First-principles data

Crystal & Symmetry & Functional & Computed bandgap [eV] & measured \\
\hline
orthorhombic OF$_2$ & Aea2 & HSE06 & 5.56 & - \\
GaAl2Sb3 & I-4m2 & HSE06 & 1.43 & - \\
orthorhombic InOBr & Pmmn & HSE06+D3 & 3.41 & - \\
monoclinic ordered Ge$_{0.875}$Si$_{0.125}$ & Pm & HSE06 & 0.94 & - \\
tetragonal InBa$_4$Sb$_3$O$_{12}$ & I4$_1$/amd & DD-r2SCANH with spin-orbit coupling & 1.95 & - \\
tetragonal TiPb$_2$O$_4$ & P4$_2$/mbc & DD-r2SCANH with spin-orbit coupling & 3.04 & - \\
cubic Hf$_3$Te & Pm-3n & r²SCAN & 0.00 & - \\
trigonal Au$_3$PdH & P3m1 & r²SCAN & 0.00 & - \\
hexagonal LiGeBO$_3$ & P6$_3$ & HSE06 & 5.03 & - \\
orthorhombic BPH$_4$ & Pmmn & HSE06 & 6.06 & - \\
monoclinic Cr$_5$GaSe$_8$ & C2/m & HSE06 & 0.83 & - \\
tetragonal ZnBe$_4$C$_5$N$_{10}$ & P4$_2$/mmc & r2SCANh & 3.70 & - \\
tetragonal KIn$_{2}$PTe$_{2}$ & P-4m2 & HSE06 & 1.18 & - \\
rhombohedral ordered LiTa$_{0.5}$Nb$_{0.5}$IrGa & R3m & HSE06 & 1.21 & - \\
tetragonal SnGa$_2$BeAs$_4$ & I-4 & HSE06 & 1.28 & - \\
monoclinic TaLuCaN$_3$ & C2/m & HSE06 & 0.00 & - \\
tetragonal Al$_5$Mn$_6$Si$_6$ & I4/mmm & HSE06 & 0.00 & - \\
CsRbMgGeTe4 & I222 & DD-r2SCANH with spin-orbit coupling & 1.73 & - \\
tetragonal AlZnON & I4$_1$md & r2SCANh & 3.29 & - \\
orthorhombic Ta$_2$Ca$_2$O$_7$ & Imma & HSE06 & 4.87 & - \\
beta-NbBiO$_4$ & - & HSE06 & 3.85 & optical gap = 3.36 eV (at an unstated temperature, by diffuse reflectance, on a polycrystal) \\
Ag2Sn2Ge3P6 & I-42m & r2SCAN+rVV10 & 0.08 & - \\
orthorhombic Ge$_2$ON$_2$ & Imm2 & G0W0 with spin-orbit coupling & 4.85 & - \\
tetragonal VTaTiO$_6$ & P-42$_1$m & HSE06 & 2.38 & - \\
monoclinic BiAu$_3$La$_3$Sb$_3$ & C2 & HSE06 & 0.85 & - \\
trigonal WTa$_2$TiBa$_2$O$_{12}$ & P3 & r2SCANh & 4.59 & - \\
Tl2CdGeTe4 & I-42m & HSE06 & 0.94 & - \\
Hf3ZrO8 & Pnnn & r²SCAN & 5.01 & - \\
monoclinic ordered ZnHf$_{0.5}$Ti$_{0.5}$N$_2$ & Pc & DD-RSH-CAM with spin-orbit coupling & 2.94 & - \\
orthorhombic ordered BeSn$_{0.5}$Ge$_{0.5}$P$_2$ & P222$_1$ & HSE06 & 1.56 & - \\
Tl2CuAsO4 & P21/c & r2SCAN+U & 2.28 & - \\
monoclinic ordered CdGeAs$_{0.5}$P$_{1.5}$ & C2 & HSE06 & 1.35 & - \\